Computed values

Q: What does MACE-MPA-0 (machine-learned potential) give for Ta2Zn2O7 (C2/m, No. 12)?
A: The E_form is -2.4 eV/atom.

Q: What does PBEsol give for AlTi2LaO6 (Pmn21, No. 31)?
A: The E_form is -3.0 eV/atom.

Task: estimate the PBE result for SnNiIn2 (Fm-3m, No. 225).
Answer: E_form 0.3 eV/atom

Q: What does PBE give for In6IrSi2O8 (Fm-3m, No. 225)?
A: The E_form is -1.6 eV/atom.

Q: What does PBE give for Zr2Ba3Te7 (I4/mmm, No. 139) (remark: doubtful: it includes the strain energy of another functional's geometry)?
A: The E_form is -1.2 eV/atom.

Q: What does SevenNet-0 (machine-learned potential) give for KCsH6GeO6 (R3, No. 146)?
A: The E_form is -1.4 eV/atom.

Q: What does PET-OMat-S (machine-learned potential) give for VCrAs2 (P-3m1, No. 164)?
A: The E_form is -0.3 eV/atom.

Task: estimate the r2SCAN result for Ti2CN (C2/m, No. 12).
Answer: E_form -1.5 eV/atom

Task: estimate the r2SCAN result for CrCdSe2 (R3m, No. 160) (remark: doubtful: it includes the strain energy of another functional's geometry).
Answer: E_form -0.6 eV/atom

Q: What does PBE give for TlLiCl3 (Fm-3m, No. 225) (remark: doubtful: it includes the strain energy of another functional's geometry)?
A: The E_form is -0.9 eV/atom.

Experiment gives PbTiO3 (P4mm) a formation enthalpy of -1198.7 kJ/mol, or -2.4847 eV/atom (macedonite, 298.15 K).
Task: estimate the LAK result for tetragonal PbTiO3 (P4mm) (remark: doubtful: it includes the strain energy of another functional's geometry).
Answer: E_form -2.7 eV/atom

Q: What does PET-OMat-S (machine-learned potential) give for CrPtSTe (R3m, No. 160) (remark: doubtful: it includes the strain energy of another functional's geometry)?
A: The E_form is -0.1 eV/atom.

When NiCu2Sn (alloy, Fm-3m) is measured, the formation enthalpy is -56.39 kJ/mol (298 K, tin solution drop calorimetry).
Task: estimate the r2SCAN result for NiCu2Sn (P-6m2).
Answer: E_form 0.3 eV/atom

Q: What does PET-OMAD-S (machine-learned potential) give for Hf3CN2 (C2/m, No. 12) (C2/m ordering, 44% unlike pairs)?
A: The E_form is -1.7 eV/atom.

Task: estimate the rev-vdW-DF2 result for AgInCu (I4mm, No. 107).
Answer: E_form 0.1 eV/atom

Task: estimate the PBEsol result for AlVLi2O4 (P2/m, No. 10) (remark: doubtful: it includes the strain energy of another functional's geometry).
Answer: E_form -2.6 eV/atom

Q: What does PET-OMat-S (machine-learned potential) give for CaCdSb (P-62m)?
A: The E_form is -0.6 eV/atom.

Q: What does PBEsol give for SnPbZrBa3O9 (Amm2, No. 38) (remark: doubtful: it includes the strain energy of another functional's geometry)?
A: The E_form is -2.5 eV/atom.

Task: estimate the LDA result for Al2SbAs (F-43m) (remark: doubtful: it includes the strain energy of another functional's geometry).
Answer: E_form -0.3 eV/atom

Task: estimate the MACE-MPA-0 (machine-learned potential) result for ordered Ga0.5Al0.5As0.5Sb0.5 (P3m1, No. 156).
Answer: E_form -0.3 eV/atom

Task: estimate the PBEsol result for ordered Sc0.5Ga0.25Al0.25N (P3m1, No. 156).
Answer: E_form -1.4 eV/atom

Task: estimate the PBE result for NiAgPBr (R3m, No. 160) (remark: doubtful: it includes the strain energy of another functional's geometry).
Answer: E_form -0.1 eV/atom

Task: estimate the PW91 result for AlTi6SiC4 (P-6m2, No. 187) (remark: doubtful: it includes the strain energy of another functional's geometry).
Answer: E_form -0.9 eV/atom

Task: estimate the BLYP result for ordered Mg0.5Zn0.5Ga2O4 (F-43m, No. 216) (remark: doubtful: it includes the strain energy of another functional's geometry).
Answer: E_form -2.0 eV/atom

Measurements on Ag2Te (P21/c) find a formation enthalpy of -37.2 kJ/mol (298 K).
Task: estimate the PBE result for silver(I) telluride (Ag2Te) (I4/mmm, No. 139) (remark: doubtful: it includes the strain energy of another functional's geometry).
Answer: E_form 0.0 eV/atom

Task: estimate the MACE-MPA-0 (machine-learned potential) result for a two-dimensional structure of Pt2VSe6.
Answer: E_form -0.4 eV/atom

Experimentally, SiO2 (α quartz, P3121) has a formation enthalpy of -911 kJ/mol, or -3.15 eV/atom (298.15 K).
Q: What does PBEsol give for SiO2 (Imma)?
A: The E_form is -2.9 eV/atom.

Task: estimate the PET-MAD-S 1.6 (machine-learned potential) result for Ga2NAs (P3m1, No. 156).
Answer: E_form -0.2 eV/atom

Q: What does PBEsol give for SnSSe (Pc, No. 7)?
A: The E_form is -0.3 eV/atom.

Q: What does optB88-vdW give for SnNb3S6Se2 (Pm, No. 6)?
A: The E_form is -0.9 eV/atom.

Task: estimate the MACE-MPA-0 (machine-learned potential) result for NiCo2Mn3Ge6 (Cmmm, No. 65).
Answer: E_form -0.2 eV/atom

Q: What does SevenNet-l3i5 (machine-learned potential) give for Ca2ZrNbO6 (I4/m)?
A: The E_form is -2.9 eV/atom.